Crystal; Symmetry; Case; lab value; Functional; Result
orthorhombic CoMnSi; -; -2% uniaxial strain along [010]; CoMnSi (Pnma): a = 5.857, b = 3.688, c = 6.856 Å (diffraction, on the paper's own axes); r2SCAN meta-GGA; "lattice constant a 5.790 Å; lattice constant b 3.631 Å; lattice constant c 6.796 Å; density 6.600 g/cm³; mean distance to the nearest neighbour 2.330 Å; shortest distance from Si to its first shell of neighbours 2.232 Å"
Ga₂In₄Se₅S; P3m1; at 8 GPa; -; HSE06+D3; "lattice constant a 3.741 Å; lattice constant c 22.93 Å; density 6.128 g/cm³; mean distance to the nearest neighbour 2.495 Å; shortest distance from In to its first shell of neighbours 2.461 Å; longest distance from In to its first shell of neighbours 2.684 Å"
CoFe₇; R3̄m; -; -; DFT (PBEsol); "lattice constant a 3.953 Å; lattice constant c 19.38 Å; density 8.547 g/cm³; mean distance to the nearest neighbour 2.420 Å"
C₂ClNO; P1̄; at 0.5 GPa; -; HSE06+D3; "lattice constant a 4.017 Å; lattice constant b 6.731 Å; lattice constant c 6.752 Å; density 1.697 g/cm³; mean distance to the nearest neighbour 1.280 Å; shortest distance from C to its first shell of neighbours 1.152 Å"